Ge2S3Te (space group P3m1) by vdW-DF-C09 -> theoretical Eg 0.00 eV
Na3LiAl4O8 (space group C2, #5), on the lattice of LiCu3Al4O8 by HSEsol -> theoretical Eg 5.82 eV
vanadia (space group I4/mmm, #139), at 12 GPa by PBE -> theoretical Eg 0.00 eV [experiment: V2O5 (Pmmn) at ambient pressure: band gap 2.06 eV (powder, diffuse reflectance)]
Mn3HgSTe3 (space group P3m1, #156) by PBEsol -> theoretical Eg 0.00 eV
wurtzite AlN (space group P63mc), on the lattice of GaN by PBE -> theoretical Eg 3.55 eV [experiment: unstrained AlN (wurtzite, P63mc): band gap 6.2 eV (300 K, direct)]
Bi2Te (space group P-3m1, #164) by PBEsol -> theoretical Eg 0.00 eV
Zr2S3Te (space group Pmn2_1, #31), -3% biaxial strain in the (010) plane, other dimensions held by LDA -> theoretical Eg 0.00 eV
Sc2Se2Te (space group I-4m2, #119), on the lattice of Y2Se2Te by PBEsol -> theoretical Eg 0.24 eV